Computed values

cubic CoMo in Pm3̄m was studied in PET-OMat-S (machine-learned potential) (remark: without LO-TO splitting), where its highest-frequency Γ mode without LO–TO splitting equals 110 1/cm.

trigonal Te in P3121 was studied in PBE+D3 (remark: without LO-TO splitting), where its highest-frequency Γ mode without LO–TO splitting equals 126 1/cm. In experiments on Te (P3121), the highest zone-centre phonon is 144 cm⁻¹ (crystalline tellurium (helical chains), Raman spectroscopy).

Within PBE, trigonal Cu₂ScGaO₄ in P3̄m1 (remark: without LO-TO splitting) is found to have a highest-frequency Γ mode without LO–TO splitting of 720 1/cm.

Within LDA, rock-salt InSb in Fm-3m (remark: without LO-TO splitting) is found to have a highest-frequency Γ mode without LO–TO splitting of 110 1/cm. In experiments on InSb (zinc blende, F-43m), the highest zone-centre phonon is 180 cm⁻¹ (Raman spectroscopy).

Within GFN1-xTB (tight binding), cubic BP (-3% [110] uniaxial strain) (remark: without LO-TO splitting) is found to have a highest-frequency Γ mode without LO–TO splitting of 814 1/cm. Measurements on unstrained BP (zinc blende, F-43m) find a highest zone-centre phonon of 794 cm⁻¹ (300 K, Raman scattering).

Rh in P63/mmc was studied in MACE-MPA-0 (machine-learned potential) (remark: without LO-TO splitting), where its highest-frequency Γ mode without LO–TO splitting equals 226 1/cm.

Within PBEsol, orthorhombic TiSi₃O₈ in Cmmm (using the GeSi₃O₈ cell parameters) (remark: without LO-TO splitting) is found to have a highest-frequency Γ mode without LO–TO splitting of 939 1/cm.

hexagonal Sr₂Zn₅Cd₅ in P6̄m2 was studied in PET-OMat-S (machine-learned potential) (remark: without LO-TO splitting), where its highest-frequency Γ mode without LO–TO splitting equals 189 1/cm.

Within non-SCC DFTB (tight binding), alpha-quartz SiO₂ in P3₁21 (under 10 GPa) (remark: without LO-TO splitting) is found to have a highest-frequency Γ mode without LO–TO splitting of 1153 1/cm. In the lab, SiO2 (P3221) at ambient pressure shows a highest zone-centre phonon of 1157 cm⁻¹ (1.5 K, infrared reflectivity fit).

Within LDA, Ba2AgSb in Fm-3m (+1% biaxial strain in the (110) plane) (remark: without LO-TO splitting) is found to have a highest-frequency Γ mode without LO–TO splitting of 101 1/cm.

Within PBE, rutile SnO₂ in P4₂/mnm (+2.4% equibiaxial strain in (110)) (remark: without LO-TO splitting) is found to have a highest-frequency Γ mode without LO–TO splitting of 674 1/cm. In the lab, unstrained SnO2 (rutile, P42/mnm) shows a highest zone-centre phonon of 782 cm⁻¹ (single crystal, B2g).

Within PET-OMat-S+D3(BJ) (machine-learned potential), tetragonal Zn₂SSe in P4̄m2 (+2.4% biaxial strain in (110), no Poisson relaxation) (remark: without LO-TO splitting) is found to have a highest-frequency Γ mode without LO–TO splitting of 268 1/cm.

Within SevenNet-l3i5+D3(BJ) (machine-learned potential), HfZr3O8 in I-42m (remark: without LO-TO splitting) is found to have a highest-frequency Γ mode without LO–TO splitting of 686 1/cm.

Within PET-MAD-S 1.6 (machine-learned potential), rhombohedral InBAsSb in R3m (remark: without LO-TO splitting) is found to have a highest-frequency Γ mode without LO–TO splitting of 613 1/cm.

rhombohedral Ga₄AlAs₂Sb₃ in R3m was studied in PET-OMat-S (machine-learned potential) (remark: without LO-TO splitting), where its highest-frequency Γ mode without LO–TO splitting equals 321 1/cm.

orthorhombic Co₄HfTiSi₄ in Cmmm was studied in PET-OMat-S (machine-learned potential) (remark: without LO-TO splitting), where its highest-frequency Γ mode without LO–TO splitting equals 517 1/cm.

Within PBE, hexagonal close-packed Sn (under 3 GPa) (remark: without LO-TO splitting) is found to have a highest-frequency Γ mode without LO–TO splitting of 116 1/cm. Experiment gives Sn (β-Sn, I41/amd) at ambient pressure a highest zone-centre phonon of 132.5 cm⁻¹ (Γ5 mode, neutron scattering).

Within SevenNet-0 (machine-learned potential), Hf3Au4 in R-3 (remark: without LO-TO splitting) is found to have a highest-frequency Γ mode without LO–TO splitting of 138 1/cm.

hexagonal La₂O₃ in P6/mmm (+2% biaxial strain in (0001), no Poisson relaxation) was studied in PBEsol (remark: without LO-TO splitting), where its highest-frequency Γ mode without LO–TO splitting equals 545 1/cm. As measured, unstrained La2O3 (P-3m1) has a highest zone-centre phonon of 408 cm⁻¹ (single crystal, Raman spectroscopy).

Within SevenNet-l3i5 (machine-learned potential), tetragonal YInGaN₃ in I4mm (remark: without LO-TO splitting) is found to have a highest-frequency Γ mode without LO–TO splitting of 658 1/cm.

cubic Ta₃Nb in Fm3̄m was studied in PBEsol (remark: without LO-TO splitting), where its highest-frequency Γ mode without LO–TO splitting equals 192 1/cm.

Within PET-OMat-S (machine-learned potential), a freestanding sheet of CdZnCl₄ (biaxial in-plane strain ε = +2%) (remark: without LO-TO splitting) is found to have a highest-frequency Γ mode without LO–TO splitting of 228 1/cm.

Within PET-MAD-S 1.6 (machine-learned potential), monoclinic InGaAlN₃ in Cm (remark: without LO-TO splitting) is found to have a highest-frequency Γ mode without LO–TO splitting of 708 1/cm.

cubic VOs₂Al in Fm3̄m was studied in PBE (remark: without LO-TO splitting), where its highest-frequency Γ mode without LO–TO splitting equals 346 1/cm.